First-principles data

When 4H-silicon carbide in P6_3mc, hexagonal is calculated with GFN1-xTB (tight binding), the calculated band gap is 2.4 eV. Measurements on it find a band gap of 3.26 eV (4H, indirect).
We ran PBE+D3 on ordered In0.5Ga0.5Sb in Cm, monoclinic (ordered P1 structure) and found that its calculated band gap is 0.0 eV. When In0.5Ga0.5Sb (alloy, F-43m) is measured, the band gap is 0.43 eV.
We ran revPBE on a sheet of NbMoSe4 (+2.25% biaxial strain in its plane) and found that its calculated band gap is 0.0 eV.
When spinel CdSe4Y2 in Fd-3m, cubic is calculated with HSE06, the calculated band gap is 1.5 eV.
We ran PBE on MoO6S in Pmn2_1, orthorhombic and found that its calculated band gap is 0.0 eV.
We ran LAK on AsGaInSb in R3m, rhombohedral (biaxially strained by -4.5% in the (0001) plane) and found that its calculated band gap is 0.0 eV.
When Nb2O8TaTi in Pm, monoclinic (biaxially strained by +3.6% in the (010) plane, cell otherwise fixed) is calculated with PBE, the calculated band gap is 0.0 eV.
When H2SeO3 in P1 (at 2 GPa) is calculated with r2SCAN+D3(BJ), the calculated band gap is 4.7 eV.
We ran PBE on gallium tantalate in Cmc2_1, orthorhombic (biaxially strained by +1% in the (010) plane) and found that its calculated band gap is 2.5 eV. Experimentally, unstrained GaTaO4 (P2/c) has a band gap of 4.61 eV (powder, diffuse reflectance).
We ran GW (G0W0 from PBE) on wurtzite zinc sulphide in P6_3mc, hexagonal and found that its calculated band gap is 3.4 eV. Experimentally, it has a band gap of 3.91 eV (2H, 2 K, gap at Gamma).
We ran LDA on a 2D form of HfS3Se3W2 (ε_biax = +0.5% in plane) and found that its calculated band gap is 0.3 eV.
We ran r2SCAN on TiSi3C4 in Cm and found that its calculated band gap is 0.0 eV.
We ran r2SCAN on AuGa3 in Pm-3n, cubic and found that its calculated band gap is 0.0 eV.
When orthorhombic MgSiN2 in Pna21 (+1% biaxial strain in the (010) plane) is calculated with PBE+D3, the calculated band gap is 4.1 eV. When unstrained MgSiN2 (Pna21) is measured, the band gap is 5.6 eV (X-ray emission and absorption).
When BST50 in Cm, monoclinic (biaxially strained by +2% in the (001) plane, cell otherwise fixed) is calculated with PBE, the calculated band gap is 2.2 eV. In the lab, BaSrTi2O6 (alloy, Pm-3m) shows a band gap of 3.46 eV (film, optical absorption edge).
When As2GaIn2P in Cm, monoclinic is calculated with HSE06+D4, the calculated band gap is 1.0 eV.